Calculated properties

## ThV2O6 in C2/m
r2SCAN+U results
2p-projected electron count per O site in the occupied bands: 4.8
VBM-referenced center of mass of the occupied O 2p partial DOS: -3.73 eV

## C2H6AlBr3Te in Pbcm
r2SCAN + spin-orbit coupling results
spin splitting of the valence band: 0.00 meV
coefficient α of the SOC-induced valence-band spin splitting: 0.00 eV Å
spin splitting of the conduction band: 0.00 meV
conduction-band spin-splitting coefficient α: 0.00 eV Å

## GaAsO3 in R3m
DFT-r2SCAN results
energy separation between the two highest valence bands: 0.94 eV

## Mg2Pd2Al3 in C2/m
DFT-r2SCAN results
L* value: 82
a* coordinate in CIELAB color space: 0.00
CIELAB b* (+ yellow, − blue): 2
metric chroma C*ab: 2

## KTa(PO4)2 in P-3
DFT-r2SCAN results
zz component of the K electric-field-gradient tensor in its principal axis system: 2.40 ×10²¹ V/m²
EFG asymmetry (K): 0.00
K quadrupolar coupling constant CQ (absolute value): 3.50 MHz
max. NQR freq. (K): 1.75 MHz
zz component of the Ta electric-field-gradient tensor in its principal axis system: -1.71 ×10²¹ V/m²
EFG asymmetry (Ta): 0.00

## UOIBr in Pc
r2SCAN+rVV10 results
heat of formation: -2.22 eV atom⁻¹

## LiMg2Ir in Fm-3m
DFT-r2SCAN results
L* value: 84
a* coordinate in CIELAB color space: 1
CIELAB b* (+ yellow, − blue): 4
metric chroma C*ab: 4

## FeRuP in P4/nmm
DFT-r2SCAN results
450 nm reflectance: 58 %
550 nm reflectance: 59 %
633 nm reflectance: 56 %
650 nm reflectance: 56 %

## Fe3Pt in R-3m
DFT-r2SCAN results
saturation magnetisation μ_0M_s: 2.04 T
spin polarization of the density of states at the Fermi level: -45 %
lab value: Fe0.75Pt0.25 (Pm-3m): saturation moment per atom 2.15 μB

## SrZn2Si2 in P21/m
DFT-r2SCAN results
400–700 nm absorption cross section per volume of a sphere in water in the small-particle limit: 8.9 μm²/μm³
700–1350 nm absorption cross section per volume of a sphere in water in the small-particle limit: 4.9 μm²/μm³

## MgPd5Zn6 in Immm
DFT-r2SCAN results
450 nm reflectance: 41 %
550 nm reflectance: 59 %
633 nm reflectance: 74 %
650 nm reflectance: 75 %

## Gd3Ni7B2 in P63/mmc
DFT-r2SCAN results
mean Bader effective charge QB of Gd: 1.34 e
mean Bader effective charge QB of Ni: -0.47 e
mean Bader effective charge QB of B: -0.35 e